Computed values

Q: What does B1WC give for Ge5Se3Te2 (space group C2/m) (at 1.5 GPa)?
A: The calculated minimum vertical band gap is 0.533 eV.

Q: What does DD-r2SCANH give for BaBi2HfO6 (space group R3)?
A: The calculated minimum vertical band gap is 4.641 eV.

Q: What does HISS give for CdSbI (space group P2_1/m)?
A: The calculated minimum vertical band gap is 0.858 eV.

Task: estimate the GGA-PBEsol result for NaAgZn2F6 (space group P4/mmm).
Answer: calculated minimum vertical band gap 2.622 eV

Q: What does HSE06+D3(BJ) give for Na2PdCl6 (space group R-3)?
A: The calculated minimum vertical band gap is 2.910 eV and the harmonic average of the effective mass of holes over crystal directions is 1.144 m₀.

Q: What does HSE06 give for InAl5SbAs5 (space group P3m1) (at 1 GPa)?
A: The calculated minimum vertical band gap is 1.374 eV and the median energy of optical excitations is 5.082 eV.

Task: estimate the CAM-B3LYP result for GeIBr2 (space group C2/m).
Answer: calculated minimum vertical band gap 6.100 eV

Task: estimate the HSE06 result for Ag2InAsSe4 (space group I-4) (on the lattice of Ag2InAsTe4).
Answer: calculated minimum vertical band gap 1.709 eV

Q: What does LDA give for chalcopyrite CuGaTe2 (space group I-42d) (+3% uniaxial strain along [100])?
A: The calculated minimum vertical band gap is 0.311 eV.
Measurements on unstrained CuGaTe2 (I-42d) find a band gap of 1.24 eV (at about 300 K).

Task: estimate the r2SCANh result for ordered Cs0.5Rb0.5NaCdO2 (space group C2).
Answer: calculated minimum vertical band gap 2.532 eV

Q: What does TPSS give for CN (space group Pnnm)?
A: The calculated minimum vertical band gap is 4.882 eV.

Task: estimate the r²SCAN result for β-MnO2 (space group P42/mnm) (+1.5% biaxial strain in the (001) plane).
Answer: calculated minimum vertical band gap 0.330 eV
Measurements on unstrained MnO2 (P42/mnm) find a band gap of 0.26 eV (powder).